crystal; space group; system; theory; remark; result; lab value
P2Te2S; -; ultrathin sheet; DFT-PBE; -; "mean distance to the nearest neighbour 2.658 Å; height between the outermost atoms 6.120 Å; lattice constant a 3.776 Å; mean distance from the P site to its 6 nearest neighbours 2.664 Å"; -
scheelite-type KTcO4; I41/a; at 3 GPa; DFT-PBE; -; volume 16.3 Å³ per atom; KTcO4 (I41/a) at ambient pressure: volume = 16.99 Å³/atom (diffraction)
monoclinic ordered CdS0.5Se0.5; C2/m, #12; -; DFT-PBEsol; -; volume 21.0 Å³ per atom; -
Sc5In2N7; C2/m; -; SCAN; doubtful; hole mass (harmonic mean over directions) 0.649 m_e; -
orthorhombic Bi2S3; -; constrained to the Bi2Se3 lattice; LDA (VWN); -; calculated smallest direct gap 1.236 eV; Bi2S3 (Pnma): smallest direct gap = 1.7 eV (electrodeposited film)
orthorhombic Sr2BiTaO6; Pmm2, #25; external pressure of 6 GPa; DFT-r2SCAN; -; volume 15.6 Å³ per atom; -
LaGa2; P6/mmm; -0.75% biaxial strain in the (0001) plane; DFT-PBEsol; -; lowest optical phonon at the zone centre (negative if imaginary) 50.37 cm⁻¹; -
tetragonal VGeSi; I4mm, #107; -; SevenNet-0 (machine-learned potential); -; formation energy -0.26 eV per atom; -